Simulation summary

According to r²SCAN, the (010) surface of WMoGeSi3 in Amm2 (9.2 Å film) has a surface energy of 2.21 J/m2. According to PBEsol, tetragonal ordered Al₀.₂₅In₀.₂₅Ga₀.₅As in P4̄2m has a volume of 24.0 Å³/atom. According to PBEsol, the AuCuSn<sub>2</sub> (11-20) surface in #164 (t<sub>film</sub> = 8.5 Å) has a density of states within about 0.2 eV of the Fermi level of 0.431 states/eV per atom. At the HSE06@PBE level, the SnSi<sub>3</sub> (100) surface in #31 (slab thickness 8.1 Å, H-passivated) shows a theoretical band gap of 1.74 eV. According to PBE, La<sub>4</sub>Hf<sub>3</sub>TiO<sub>14</sub> in #166 has a mean electron effective mass of 2.06 m_e. At the LDA level, Cr on the W site (Cr<sub>W</sub>) in TaWS<sub>3</sub>Te in #156 (sublattice concentration 1/4) (remark: doubtful: it includes the strain energy of another functional's geometry) shows a substitution energy of 0.33 eV. At the vdW-DF-cx level, a 2D sheet of boron nitride in #187 (layer number N = 1) shows a cleavage energy of 0.39 J/m2. In experiments on HfO2 (phase not stated), the electron affinity is 2.5 eV. At the HSE06@PBE level, the hafnia (010) surface in #29 (t<sub>film</sub> = 15.2 Å) shows an electron affinity of 2.96 eV. At the MACE-MPA-0 (machine-learned potential) level, the neutral Ga vacancy (V<sub>Ga</sub>) in θ-CuGa<sub>2</sub> in #123 (Cu-rich limit, 24-atom supercell) shows a formation energy of 0.65 eV. According to LDA, a 2D sheet of W<sub>2</sub>Se<sub>3</sub>Te in #12 (thickness of 2 layers) has an electron affinity of 3.63 eV. In experiments on KCl (Fm-3m), the mean surface energy is 0.11 J/m² (298 K). According to rSCAN, the rock-salt potassium chloride (110) surface (t<sub>film</sub> = 6.6 Å) (remark: doubtful: it includes the strain energy of another functional's geometry) has a surface energy of 0.30 J/m2. Experiment gives K2MnS2 (Ibam) an ordered moment of 2.279 μB (orthorhombic K2MnS2 type, single crystal, for Mn, 4 K, single-crystal neutron diffraction). According to mBJ, K<sub>2</sub>MnS<sub>2</sub> in #72 has a largest spin moment on one atom of 4.411 μB. At the MACE-MPA-0 (machine-learned potential) level, the neutral Ge vacancy (V<sub>Ge</sub>) in SiGe in #44 (in-plane strain: -1.2% biaxial, plane: (110), cell size: 32 atoms, μ_Si at the Si-rich limit) shows a formation energy of 2.55 eV. At the PBE level, Li2MgC2O6 in P-1 (remark: doubtful) shows a hole mass (harmonic mean over directions) of 3.917 m_e. According to MACE-MPA-0 (machine-learned potential), SnSiO<sub>4</sub> in #5 has a volume of 18.6 Å³/atom. According to PBEsol, the (11-20) surface of VSiC2 in R3m (4.6 Å film) has a density of states within about 0.2 eV of the Fermi level of 0.406 states/eV per atom. At the PBE level, the (11-20) surface of GeSi2C2Sn in P3m1 (7.0 Å film) (remark: doubtful: the gap is so narrow that the bands may be crossed or inverted) shows a theoretical smallest direct gap of 0.240 eV. At the MS2 level, a 2D sheet of VSSe in #186 (layer number N = 1) (remark: doubtful) shows a density of states within about 0.2 eV of the Fermi level of 0.809 states/eV per atom. According to r2SCAN+rVV10, InGaSSe in P-3m1 has a mean electron effective mass of 0.15 m_e. At the HSE06@PBE level, a 2D sheet of InGaSe<sub>2</sub> in #8 (thickness of 3 layers) shows a theoretical smallest direct gap of 1.573 eV. At the revPBE level, the Hf<sub>3</sub>CN<sub>2</sub> (010) surface in #71 (t<sub>film</sub> = 4.6 Å) shows a theoretical band gap of 0.00 eV. According to MACE-MPA-0 (machine-learned potential), ThCo2Si2 in I4/mmm has a formation energy of -0.81 eV/atom. At the PBE level, the L10 FeNi (110) surface (t<sub>film</sub> = 5.2 Å) shows a net magnetic moment of 1.72 μB/atom. According to PBE, Zn3STe2 in Cm has a shortest distance between two atoms of 2.373 Å.